When a (1 1 0)-oriented surface of ordered MgS₀.₅Se₀.₅ (I-42d) (10.2 Å film) is calculated with HISS, the computed band gap is 4.32 eV.

We ran HSE06+D3 on an atomically thin sheet of SnTeS₄ (C2/m) (2 layers) and found that its computed band gap is 1.33 eV.

As measured, SrZnO2 (Pnma) has a band gap of 3.95 eV (nanostructure, optical absorption edge). We ran LDA on a (10-10)-oriented surface of strontium zinc oxide (P3₁21) (6.5 Å film) and found that its computed band gap is 2.24 eV.

We ran HSE06 on the (001) surface of Mg2YPd (Cmcm) (12.4 Å film) and found that its computed band gap is 0.00 eV.

We ran B1WC on Heusler TiFe2Sn (Fm-3m) and found that its computed band gap is 1.35 eV.

We ran HSE12s on the (110) surface of YZr2Ga (Cmcm) (12.5 Å film) and found that its computed band gap is 0.00 eV.

We ran PBEsol on Ti₂Ni₂CuAl₅ (P4/mbm) and found that its computed band gap is 0.00 eV.

When a (1 1 0)-oriented surface of Ag₂BiSbSe₄ (Imma) (8.6 Å film) is calculated with r2SCAN, the computed band gap is 0.36 eV.

We ran HISS on a (11-20)-oriented surface of KMg₂Cd₂As₃ (R-3m) (4.4 Å film) and found that its computed band gap is 2.13 eV.

When a thin film exposing the (110) face of ZrAu₂Ga (about 9 Å thick) is calculated with MS-PBEl, the computed band gap is 0.00 eV.

As measured, bulk YInO3 (P63cm) has a band gap of 3.8 eV (powder, diffuse reflectance edge). We ran HISS on a (1 0 0)-oriented surface of orthorhombic yttrium indium oxide (11.6 Å film) and found that its computed band gap is 4.18 eV.

We ran HSE06 on a (10-10)-oriented surface of TiIr₃ (P6₃/mmc) (9.5 Å film) and found that its computed band gap is 0.00 eV.

We ran HSE06 on a (10-10)-oriented surface of TiIrP (P-62m) (5.4 Å film) and found that its computed band gap is 0.00 eV.

We ran HSE06 on BiAsS3 (Pnma) and found that its computed band gap is 1.59 eV.

When a thin film exposing the (100) face of Ba₂SrS₃ (about 11 Å thick ({110} on the underlying cubic axes)) is calculated with HISS, the computed band gap is 3.01 eV.

In experiments on bulk Ta2N (phase not stated), the band gap is 0 eV (metallic, no gap). We ran N12 on a (11-20)-oriented surface of hexagonal ditantalum nitride (P-31m) (10.5 Å film) and found that its computed band gap is 0.00 eV.

Experimentally, bulk GaP (phase not stated) has a band gap of 2.2 eV (indirect (apparently), absorption edge, optical absorption). When the (001) surface of GaP (P42/mnm) (7.7 Å film) is calculated with HSE06, the computed band gap is 2.23 eV.

When CrFe₄Ir₄ (I4/mmm) is calculated with PBEsol (remark: doubtful), the computed band gap is 0.00 eV.

We ran PBEsol on a (11-20)-oriented surface of RbScGeBr₆ (P312) (3.5 Å film) and found that its computed band gap is 2.81 eV.

When ordered Ta₀.₅Nb₀.₅As₂ (P1) is calculated with PBEsol+DMFT, the computed band gap is 0.00 eV.

When the (010) surface of Pb4S3Se (P21/m) (4.2 Å film) is calculated with HSE06, the computed band gap is 2.35 eV.

As measured, bulk Sb2SeTe2 (alloy, R-3m) has a band gap of 0.38 eV (4.2 K, infrared transmission). When an atomically thin sheet of Sb₂SeTe₂ (P-1) (2 layers) is calculated with HSE06+D3, the computed band gap is 0.75 eV.

When Pb₃S₂I₂ (C2/m) is calculated with HISS+SOC, the computed band gap is 1.68 eV.

We ran r2SCAN on Sc2CuAg3Al6 (P-6m2) and found that its computed band gap is 0.00 eV.